First-principles data

| Crystal | Space group | Case | experimental value | Method | Remark | Result |
|---|---|---|---|---|---|---|
| LaGa6 | P4/mmm | - | - | PBEsol | - | energy of formation -0.38 eV per atom |
| VPd$_{2}$ | Immm | - | - | HSE12s | - | density of states within about 0.2 eV of the Fermi level 0.636 states/eV per atom; mean Fermi velocity 5.302 10⁵ m/s |
| NbAsP | C2/m | +1.2% [001]/[010] shear strain | - | PBEsol | - | lowest optical phonon at the zone centre (negative if imaginary) 141.0 cm⁻¹ |
| Heusler NbCo$_{2}$Al | Fm$\bar{3}$m | +0.8% isotropic strain within the (001) plane | unstrained NbCo2Al (Fm-3m): ordered moment = 0.67 μB (for Co) | PBEsol | - | density of states within about 0.2 eV of the Fermi level 0.351 states/eV per atom; mean Fermi velocity 3.076 10⁵ m/s; spin polarisation near the Fermi level 53.51 %; largest spin moment on one atom 1.018 μB; energy relative to the unstrained cell 1.593 meV/atom; mean in-plane stress, positive in tension 2.456 GPa |
| ZrSi$_{3}$C$_{4}$ | P$\bar{4}$m2 | - | - | PBEsol | doubtful | mean electronic relative permittivity 10.69; long-wavelength refractive index (mean over directions) 3.269 |
| Ca2HfZrSb2P2 | P2/m | - | - | HSE06 | - | density of states within about 0.4 eV of the Fermi level 0.117 states/eV per atom; energy of mixing from Ca2HfZrSb4 and Ca2HfZrP4 in the P2/m structure 116.5 meV/atom |
| TaRuNiCu | I-4m2 | - | - | PBEsol | - | density of states within about 0.2 eV of the Fermi level 0.621 states/eV per atom; mean Fermi velocity 3.815 10⁵ m/s; shear modulus (Hill average) 81.86 GPa; Young's modulus (Hill average) 220.7 GPa; elastic constant C11 295.0 GPa; elastic constant C12 196.8 GPa |
| PtPdRu₂O₈ | Immm, No. 71 | - | - | HISS | doubtful | calculated band gap 0.47 eV |